Computed values

monoclinic CrMoO6 [P21/m, monoclinic] / rev-vdW-DF2 / lattice constant a: 4.041 Å / lattice constant b: 3.575 Å / lattice constant c: 13.65 Å / density: 4.109 g/cm³ / mean distance to the nearest neighbour: 1.710 Å / β of the conventional cell: 90.25 °
hexagonal HPZn2 [P-6m2, hexagonal] / r2SCAN / lattice constant a: 3.988 Å / lattice constant c: 4.650 Å / density: 4.220 g/cm³ / mean distance to the nearest neighbour: 2.302 Å / shortest distance from P to its first shell of neighbours: 2.302 Å / longest distance from P to its first shell of neighbours: 2.325 Å
monoclinic GeNi2Si [P21/m, monoclinic], at 4 GPa / PBE / lattice constant a: 5.256 Å / lattice constant b: 3.378 Å / lattice constant c: 5.702 Å / density: 7.154 g/cm³ / mean distance to the nearest neighbour: 2.302 Å / shortest distance from Ni to its first shell of neighbours: 2.275 Å
Pt3TeSe5 [P31m], +1.5% uniaxial strain along [11-20] / rev-vdW-DF2 / lattice constant a: 6.645 Å / lattice constant c: 5.003 Å / density: 9.523 g/cm³ / mean distance to the nearest neighbour: 2.562 Å / shortest distance from Se to its first shell of neighbours: 2.545 Å / longest distance from Se to its first shell of neighbours: 2.581 Å
orthorhombic FeS4Ta [Cmmm, orthorhombic], -0.5% biaxial strain in the (001) plane / PBE / lattice constant a: 7.829 Å / lattice constant b: 8.123 Å / lattice constant c: 3.426 Å / density: 5.564 g/cm³ / mean distance to the nearest neighbour: 2.307 Å / shortest distance from S to its first shell of neighbours: 2.240 Å
orthorhombic AlBa4Sn3 [Pmm2, orthorhombic], +3.6% biaxial strain in the (001) plane / PBE / lattice constant a: 4.864 Å / lattice constant b: 5.480 Å / lattice constant c: 12.51 Å / density: 4.645 g/cm³ / mean distance to the nearest neighbour: 3.341 Å / shortest distance from Sn to its first shell of neighbours: 2.936 Å
cubic Bi2O3 [Fd-3m, cubic] / r2SCAN+D3(BJ) / lattice constant a: 11.18 Å / density: 8.850 g/cm³ / mean distance to the nearest neighbour: 2.117 Å / shortest distance from O to its first shell of neighbours: 2.117 Å / longest distance from O to its first shell of neighbours: 2.117 Å; vs lab value: Bi2O3 (α (bismite), P21/c): density = 9.371 g/cm³ (X-ray)
W3Mo2N5 [Amm2], +0.8% biaxial strain in the (100) plane / PBEsol / lattice constant a: 2.841 Å / lattice constant b: 2.865 Å / lattice constant c: 24.85 Å / density: 13.36 g/cm³ / mean distance to the nearest neighbour: 2.169 Å / shortest distance from N to its first shell of neighbours: 2.154 Å
orthorhombic AgAu2CuSn2 [Immm, orthorhombic], -1% biaxial strain in the (010) plane / PBE / lattice constant a: 3.987 Å / lattice constant b: 4.332 Å / lattice constant c: 13.71 Å / density: 11.26 g/cm³ / mean distance to the nearest neighbour: 2.757 Å / shortest distance from Sn to its first shell of neighbours: 2.771 Å
monoclinic InN8Sc6Y [C2/m, monoclinic], at 12 GPa / PBE / lattice constant a: 10.08 Å / lattice constant b: 4.516 Å / lattice constant c: 8.982 Å / density: 5.311 g/cm³ / mean distance to the nearest neighbour: 2.209 Å / shortest distance from Sc to its first shell of neighbours: 2.167 Å
monoclinic MoTe8W3 [Pm, monoclinic], -3% uniaxial strain along [100] / PBE+D3(BJ) / lattice constant a: 6.091 Å / lattice constant b: 3.506 Å / lattice constant c: 13.73 Å / density: 9.446 g/cm³ / mean distance to the nearest neighbour: 2.737 Å / shortest distance from Te to its first shell of neighbours: 2.713 Å
GaSbTe3 [Cm], at 1 GPa / PBE+D3(BJ) / lattice constant a: 15.21 Å / lattice constant b: 4.138 Å / lattice constant c: 8.912 Å / density: 6.805 g/cm³ / mean distance to the nearest neighbour: 2.841 Å / mean distance from the Ga site to its 5 nearest neighbours: 2.885 Å
orthorhombic C4MoNbW2 [Pmm2, orthorhombic], at 5 GPa / r2SCAN / lattice constant a: 2.924 Å / lattice constant b: 5.673 Å / lattice constant c: 5.092 Å / density: 11.89 g/cm³ / mean distance to the nearest neighbour: 2.181 Å / mean distance from the Mo site to its 6 nearest neighbours: 2.198 Å
trigonal AlGa2InO6 [P-3m1, trigonal], +0.5% biaxial strain in the (0001) plane / PBEsol / lattice constant a: 3.227 Å / lattice constant c: 11.92 Å / density: 5.824 g/cm³ / mean distance to the nearest neighbour: 1.964 Å / shortest distance from Ga to its first shell of neighbours: 1.863 Å / longest distance from Ga to its first shell of neighbours: 1.991 Å
ScAlO3 perovskite [Pnma], -1.5% uniaxial strain along [001] / PBEsol / lattice constant a: 5.241 Å / lattice constant b: 7.248 Å / lattice constant c: 4.851 Å / density: 4.323 g/cm³ / mean distance to the nearest neighbour: 1.918 Å / shortest distance from Al to its first shell of neighbours: 1.874 Å; vs lab value: ScAlO3 (Pnma): a = 5.232, b = 7.205, c = 4.937 Å (283 K, diffraction, on the paper's own axes); unstrained ScAlO3 (perovskite, Pnma): density = 4.28 g/cm³
V3Co2Si [Fd-3m] / PBE / lattice constant a: 10.57 Å
In2Ga3As5 [C2], -3.6% uniaxial strain along [100] / PBEsol / lattice constant a: 12.53 Å / lattice constant b: 5.925 Å / lattice constant c: 8.982 Å / density: 5.535 g/cm³ / mean distance to the nearest neighbour: 2.477 Å / shortest distance from Ga to its first shell of neighbours: 2.439 Å
trigonal Co9FeMnPt [P3m1, trigonal] / PBE / lattice constant a: 5.081 Å / lattice constant c: 6.230 Å / density: 9.968 g/cm³ / mean distance to the nearest neighbour: 2.512 Å / shortest distance from Pt to its first shell of neighbours: 2.541 Å / longest distance from Pt to its first shell of neighbours: 2.567 Å
tetragonal BaCaFe2O6 [P4/mmm, tetragonal], spins alternating (001) planes / PBEsol / lattice constant a: 3.851 Å / lattice constant c: 7.528 Å / density: 5.729 g/cm³ / mean distance to the nearest neighbour: 2.044 Å
HfZr3S8 [I-42m], at 1.5 GPa / PBE / lattice constant a: 6.213 Å / lattice constant c: 12.78 Å / density: 4.772 g/cm³ / mean distance to the nearest neighbour: 2.512 Å / shortest distance from S to its first shell of neighbours: 2.449 Å / longest distance from S to its first shell of neighbours: 2.728 Å
monoclinic As4CoMn [P2/m, monoclinic], +1% biaxial strain in the (001) plane / PBEsol / lattice constant a: 5.322 Å / lattice constant b: 2.896 Å / lattice constant c: 5.934 Å / density: 7.510 g/cm³ / mean distance to the nearest neighbour: 2.360 Å / shortest distance from As to its first shell of neighbours: 2.359 Å
triclinic NbO5Ta [P1, triclinic], P1 order with 67% unlike pairs / PBEsol / lattice constant a: 5.469 Å / lattice constant b: 6.752 Å / lattice constant c: 8.601 Å
orthorhombic O9TeW2 [Cmmm, orthorhombic], at 10 GPa / PBE / lattice constant a: 7.308 Å / lattice constant b: 12.52 Å / lattice constant c: 3.774 Å / density: 6.149 g/cm³ / mean distance to the nearest neighbour: 1.890 Å / shortest distance from O to its first shell of neighbours: 1.887 Å
monoclinic C5Ta4Zr [C2/m, monoclinic], -2.4% biaxial strain in the (001) plane / PBE / lattice constant a: 10.35 Å / lattice constant b: 3.118 Å / lattice constant c: 7.901 Å / density: 13.05 g/cm³ / mean distance to the nearest neighbour: 2.207 Å / shortest distance from Zr to its first shell of neighbours: 2.263 Å
C54 TiSi2 [Fddd], +3% uniaxial strain along [001] / PBE / lattice constant a: 4.773 Å / lattice constant b: 8.254 Å / lattice constant c: 8.814 Å / density: 3.980 g/cm³ / mean distance to the nearest neighbour: 2.589 Å / shortest distance from Si to its first shell of neighbours: 2.579 Å; vs lab value: TiSi2 (Fddd): a = 4.8, b = 8.268, c = 8.552 Å (diffraction, on the paper's own axes); unstrained TiSi2 (Fddd): density = 4.043 g/cm³
elpasolite F6KRb2Sc / PBEsol / lattice constant a: 9.001 Å / density: 3.361 g/cm³ / mean distance to the nearest neighbour: 2.292 Å; vs lab value: a = 9.019 Å (300 K, diffraction)
rock-salt LaS [Fm-3m, cubic], at 1 GPa / PBE / lattice constant a: 5.858 Å / density: 5.648 g/cm³ / mean distance to the nearest neighbour: 2.929 Å / shortest distance from S to its first shell of neighbours: 2.929 Å / longest distance from S to its first shell of neighbours: 2.929 Å / change in volume: -1.194 %; vs lab value: LaS (Fm-3m) at ambient pressure: a = 5.855 Å, density = 5.61 g/cm³ (x-ray)
LaNiRhGe2 [P4/nmm] / PBE / lattice constant a: 4.239 Å / lattice constant c: 9.986 Å
orthorhombic Co2Fe2Ni3Pt [Pmm2, orthorhombic], -2.4% uniaxial strain along [100] / PBE / lattice constant a: 3.542 Å / lattice constant b: 3.670 Å / lattice constant c: 7.243 Å / density: 10.59 g/cm³ / mean distance to the nearest neighbour: 2.497 Å / shortest distance from Pt to its first shell of neighbours: 2.550 Å
monoclinic GeMgO6Sc2 [P21/c, monoclinic], at 15 GPa / r2SCAN / lattice constant a: 4.905 Å / lattice constant b: 5.258 Å / lattice constant c: 8.690 Å / density: 5.051 g/cm³ / mean distance to the nearest neighbour: 1.904 Å / shortest distance from O to its first shell of neighbours: 1.842 Å
h-BN [P63/mmc, hexagonal], -1.5% uniaxial strain along [1-100] / rev-vdW-DF2 / lattice constant a: 2.486 Å / lattice constant c: 6.580 Å / density: 2.320 g/cm³ / mean distance to the nearest neighbour: 1.434 Å / shortest distance from B to its first shell of neighbours: 1.434 Å / longest distance from B to its first shell of neighbours: 1.446 Å; vs lab value: unstrained BN (hexagonal (h-BN), P63/mmc): a = 2.504, c = 6.661 Å; unstrained BN (layered, graphite-like, P63/mmc): density = 2.25 g/cm³
tetragonal AsIn2P [P-4m2, tetragonal] / LDA / lattice constant a: 4.197 Å / lattice constant c: 5.930 Å / density: 5.335 g/cm³ / mean distance to the nearest neighbour: 2.556 Å / shortest distance from In to its first shell of neighbours: 2.542 Å / longest distance from In to its first shell of neighbours: 2.597 Å